Computed values

Task: estimate the DFT-LDA result for monoclinic Mo3WS3Te5 [Pm] (at p = 4 GPa).
Answer: mean electron effective mass 0.51 electron masses

Q: What does GGA-PBE give for rhombohedral TaLi2SbO6 [R-3]?
A: The bulk modulus is 147 GPa.

Task: estimate the GGA-PBE result for orthorhombic zirconium diarsenide [Pnma] (+3% biaxial strain parallel to (100)).
Answer: volume 20.1 Å³ per atom
In the lab, unstrained ZrAs2 (Pnma) shows a volume of 18.87 Å³/atom (diffraction).

Q: What does r2SCAN meta-GGA give for monoclinic Ru6NbTa5 [C2/m]?
A: The formation energy is -0.34 eV per atom.

Task: estimate the GGA-PBEsol result for trigonal MgBaK2P2O8 [P-3m1] (-0.5% biaxial strain parallel to (0001)).
Answer: theoretical band gap 5.48 eV

Q: What does GGA-PBE give for V2TaTiC4 [C2/m]?
A: The density of states within about 0.2 eV of the Fermi level is 0.437 states/eV per atom.

Q: What does HSE06@PBE give for GeSi3O8 [Cmmm] (+3% biaxial strain in the (010) plane)?
A: The theoretical band gap is 4.81 eV.

Task: estimate the GGA-PBEsol result for orthorhombic NbTaAs2 [Pmm2].
Answer: volume 17.1 Å³ per atom

Task: estimate the SevenNet-l3i5 (machine-learned potential) result for orthorhombic Cd7S3Se2Te2 [Imm2] (+0.5% biaxial strain parallel to (010)).
Answer: volume 30.0 Å³ per atom

Task: estimate the GGA-PBEsol result for tetragonal Sn2GeSi [P-4m2].
Answer: formation energy 0.09 eV per atom

Task: estimate the HSEsol result for AgCuS [Cmcm].
Answer: theoretical band gap 1.06 eV
Experimentally, AgCuS (room-temperature orthorhombic (beta), Cmc21) has a band gap of 1.25 eV (powder, 300 K, diffuse reflectance).

Q: What does r²SCANh give for rutile-type manganous fluoride?
A: The theoretical smallest direct gap is 4.356 eV and the largest spin moment on one atom is 4.633 μB.
Experiment gives it a band gap of 9.0 eV (rutile) and an ordered moment of 5 μB (rutile, for Mn).

Q: What does GGA-PBE give for rhombohedral GaAlNd2O6 [R-3] (at p = 15 GPa)?
A: The volume is 10.5 Å³ per atom.

Task: estimate the GGA-PBEsol result for tetragonal NbK3O8 [I-42m] (+2% biaxial strain parallel to (110)).
Answer: mean electron effective mass 2.22 electron masses

Task: estimate the MACE-MPA-0 (machine-learned potential) result for Ta3Nb3Ru2C4 [P-3m1] (+1% uniaxial strain along [1-100]).
Answer: volume 13.2 Å³ per atom

Q: What does GGA-PBE give for tetragonal FeZrHf4As9 [P4/n]?
A: The net magnetic moment is 0.10 μB per atom.

Task: estimate the GFN1-xTB (tight binding) result for tetragonal AlGaP2 [P-4m2] (+1% biaxial strain parallel to (001)).
Answer: volume 22.1 Å³ per atom

Q: What does GGA-PBE give for rhombohedral TiLa2PbO6 [R-3] (at p = 3 GPa)?
A: The lattice constant a is 6.084 Å, the lattice constant c is 13.96 Å, the density is 7.000 g/cm³, the mean distance to the nearest neighbour is 2.108 Å, the shortest distance from La to its first shell of neighbours is 2.354 Å and the longest distance from La to its first shell of neighbours is 2.591 Å.

Task: estimate the GGA-PBEsol result for cubic PdMn [Pm-3m] (remark: not the ground state).
Answer: net magnetic moment 2.22 μB per atom

Task: estimate the PW91 result for LuIn2Al [P4/mmm] (on the lattice of LuIn2Ga).
Answer: elastic constant C44 26.73 GPa, Poisson's ratio (Hill average) 0.289, longitudinal speed of sound in a polycrystal 3.488 km/s, transverse speed of sound in a polycrystal 1.900 km/s and elastic Debye temperature 222.8 K

Q: What does GGA-PBE give for cubic Al4AsN3 [P-43m]?
A: The volume is 13.3 Å³ per atom.

Q: What does PET-OMat-S (machine-learned potential) give for rhombohedral Ir4GeSi [R-3m]?
A: The shear modulus (Hill average) is 34.70 GPa, the Young's modulus (Hill average) is 99.15 GPa, the Poisson's ratio (Hill average) is 0.429, the longitudinal speed of sound in a polycrystal is 4.256 km/s, the transverse speed of sound in a polycrystal is 1.502 km/s and the elastic Debye temperature is 203.2 K.

Q: What does GGA-PBEsol give for monoclinic Ti3SrBa2O9 [Pm] (-2.4% biaxial strain parallel to (001))?
A: The theoretical smallest direct gap is 2.457 eV.

Task: estimate the PET-OMat-S (machine-learned potential) result for tetragonal Pt2Co3Mn3 [P-4m2].
Answer: lowest optical phonon at the zone centre (negative if imaginary) 88.79 cm⁻¹

Task: estimate the PBE+U result for trigonal BiCr2FeO8 [P-3m1].
Answer: largest spin moment on one atom 3.720 μB

Q: What does GW (G0W0 from PBEsol) give for B1 caesium fluoride (+4.5% biaxial strain parallel to (001))?
A: The theoretical band gap is 7.98 eV.
In the lab, unstrained CsF (Fm-3m) shows a band gap of 9.9 eV.

Q: What does AM05 give for monoclinic AuLi3B4C4 [P2/m]?
A: The density of states within about 0.4 eV of the Fermi level is 0.079 states/eV per atom.

Q: What does SevenNet-0+D3(BJ) (machine-learned potential) give for monoclinic GaInSc2O6 [Cm] (remark: without LO-TO splitting)?
A: The highest zone-center phonon frequency is 676 cm⁻¹.

Task: estimate the GGA-PBE result for cubic Cs3AlF6 [Fm-3m] (+2% uniaxial strain along [111]).
Answer: energy relative to the unstrained cell -0.009 meV/atom and uniaxial stress, positive in tension 0.098 GPa

Q: What does rVV10 give for Pb5S4Te [I4/m]?
A: The volume is 29.2 Å³ per atom.

Task: estimate the GGA-PBE result for tetragonal Zr3Hf2O10 [I4/mmm] (+3% biaxial strain parallel to (001)).
Answer: mean electron effective mass 0.87 electron masses

Task: estimate the r2SCAN meta-GGA result for a two-dimensional structure of ThTe2I2.
Answer: lattice constant a 7.852 Å, lattice constant b 14.43 Å, mean distance to the nearest neighbour 3.005 Å and height between the outermost atoms 4.942 Å